Simulation summary

Q: What does r²SCAN give for Nb₅Si₃B in P6₃/mcm, hexagonal?
A: The formation enthalpy is -0.75 eV/atom.

Q: What does r²SCAN+U give for the yttrium tungsten oxide Y₂W₂O₇ in C2/m, monoclinic?
A: The modulus of rigidity (G) is 96 GPa and the Young's modulus is 246 GPa.

Task: estimate the r²SCAN result for the (010) facet of wurtzite-stannite Cu₂CdSiS₄.
Answer: ionization potential (IP) 5.28 eV

Task: estimate the r²SCAN result for the yttrium indium nitride Y₃InN₂ in P6₃/mmc, hexagonal.
Answer: r2SCAN pairing gap variation over the Fermi surface, with spin-orbit correction if any 239 %, clean-limit London penetration depth 63.6 nm, r2SCAN superconducting coherence length in the clean limit, including any spin-orbit correction 387 nm, λep⟨(ħω)²⟩ in r²SCAN, including any correction for spin–orbit coupling 249 meV² and logarithmic average phonon frequency ω_log in r2SCAN, including any spin-orbit correction 10.1 meV

In experiments on Bi4GeTe7 (P-3m1), the band gap is 0.21 eV (powder, temperature dependence of resistivity in the intrinsic region).
Task: estimate the HSE06 result for Bi₄GeTe₇ in P3̄m1, trigonal.
Answer: calculated minimum direct band gap 0.95 eV

Task: estimate the DD-RSH-CAM with spin-orbit coupling result for the silver cadmium gallium sulfide AgCd₂GaS₄ in Pmn2₁, orthorhombic.
Answer: calculated DD-RSH-CAM minimum direct gap minus fundamental gap 0.00 eV

Task: estimate the Meep, on r²SCAN result for the rhodium arsenide Rh₂As in Fm3̄m, cubic.
Answer: extinction ratio of the wire grid at 193 nm 12.1 dB and WGP transmittance at 193 nm 24 %

Task: estimate the r²SCAN+rVV10 result for TlSeS in C2, monoclinic.
Answer: formation enthalpy -0.21 eV/atom

Q: What does r²SCAN+rVV10 give for the (100) facet of BiOS in Cmce, orthorhombic?
A: The surface energy σ is 0.59 J m-2.

Q: What does r²SCAN+rVV10 give for the (101̄0) facet of sodium strontium niobium oxide NaSr₃NbO₆ in R3̄c, rhombohedral?
A: The surface energy σ is 1.31 J m-2.

Q: What does HISS give for nordenskiöldine (CaSn(BO₃)₂)?
A: The band gap calculated with HISS is 6.97 eV and the offset of the lowest direct gap above the band gap calculated with HISS is 0.37 eV.

Task: estimate the GGA-PBEsol result for intermetallic Ta₅V in Cmmm, orthorhombic.
Answer: formation enthalpy 0.03 eV/atom